Simulation summary

* La3 O6 Sc1 [P21/m], no spin: r²SCAN+U volume per atom 15.0 A^3/atom
* AlZrMoS5 [P1]: r²SCAN+rVV10 formation energy per atom -1.25 eV atom⁻¹
* Al1 B3 Mn1 O7 [C2/m], double counting: following, bands: pbesol, kelvin: 600: PBEsol+DMFT at 600 K magnetic-ion character at the poorer band edge in DMFT, set to 0 if gapless or if a wide band determines the gap 58 %
* Mn3 Na2 O4 [P-3m1]: r²SCAN+U magnetic moment per atom 0.00 μB per atom
* CmTeI [Pmmn]: r²SCAN+rVV10 volume per atom 39.7 A^3/atom
* C1 O3 Sr1 [P63/m]: a fit to the RPA's screening (on r²SCAN's bands) screening parameter μ 1.34 Å⁻¹
* Ca2 Fe1 Mn1 O5 [Pnma]: r²SCAN+U incompressibility 134 GPa
* T2-MgAl2C2: derived from diffusion Monte Carlo on cohesion (with LDA's fixed nodes) and from the RPA on formation and cohesion (on r²SCAN's orbitals) RPA underestimation of the cohesive energy 0.26 eV atom⁻¹
* Hg1 Ni3 O4 [P63/mmc]: r²SCAN+U computed minimum direct energy gap 1.44 eV
* Co1 Fe5 Ga1 Ge1 [Pmm2]: r2SCAN meta-GGA formation energy per atom -0.08 eV atom⁻¹
* Mn1 Ni1 Te3 [R-3m]: r²SCAN+rVV10 (remark: the magnetic order is undecided) magnetic moment per atom 0.69 μB per atom
* Li5 N3 Ni3 [P-62m]: r2SCAN meta-GGA magnetic moment per atom 0.00 μB per atom
* Bi3 F4 I3 Te1 [P3m1]: r²SCAN+rVV10 volume per atom 27.9 A^3/atom
* elpasolite Cs2NaEuF6(111): r²SCAN+rVV10 γ_surf 0.50 J m⁻²
* Cu3 Li1 O6 Ti2 [C2/m]: an optimally tuned hybrid (PBE-based, with a spin-orbit correction) computed optimally tuned hybrid-functional separation between the lowest direct gap and the fundamental gap 0.05 eV
* Ni4 Si1 Sr1 [Cmcm]: r2SCAN meta-GGA mass density 6.49 g/cm3, energy relative to the most stable decomposition products 103 meV atom⁻¹, cohesive energy of the solid 4.41 eV atom⁻¹, density of states at the Fermi level 0.65 per eV per atom
* Fe8 Nb1 Sc1 Zr2(01-15) [R3m]: r²SCAN+rVV10 γ_surf 2.79 J m⁻²
* Mn1 P1 Rh1 [Pnma]: r2SCAN meta-GGA largest atomic magnetic moment 3.58 μ_B, magnetization 0.97 T, magnitude of the spin polarisation of the Fermi-level density of states 18 %, energy of the lowest non-ferromagnetic order relative to the ferromagnetic state 42.2 meV per magnetic atom [measured: Mn1 P1 Rh1 (P-62m): saturation moment per atom 1.067 μB (single crystal, 2 K, SQUID magnetometry)]
* Cr3 Ni3 Pd1 [P63/mmc]: r2SCAN meta-GGA volume per atom 12.5 A^3/atom
* inverse spinel NiMn2O4 [P4122], transition: Curie: r²SCAN+U fit to orders mean-field Curie temperature from energy mapping 248 K, θCW (fit to energies of magnetic configurations) -36 K, width of the magnon spectrum from mapping the energies of magnetic orders onto a spin model 72 meV, Dsw (energy-mapping method) 116 meV Å² [measured: NiMn2O4 (Fd-3m): Curie-Weiss temperature -392 K]
* BaC [C2/m]: r2SCAN meta-GGA formation energy per atom -0.08 eV atom⁻¹
* CsFeSe2 [C2/m]: r²SCAN+rVV10 mass density 4.65 g/cm3, energy relative to the most stable decomposition products -60 meV atom⁻¹, cohesive energy of the solid 3.75 eV atom⁻¹
* Al1 Co1 Mg3 Ni1 [F-43m]: r2SCAN meta-GGA mass density 3.77 g/cm3, energy relative to the most stable decomposition products 44 meV atom⁻¹, cohesive energy of the solid 3.22 eV atom⁻¹, density of states at the Fermi level 0.36 per eV per atom
* Ge1 S7 V2 [P1]: r²SCAN+rVV10 energy relative to the most stable decomposition products 67 meV atom⁻¹, cohesive energy of the solid 4.24 eV atom⁻¹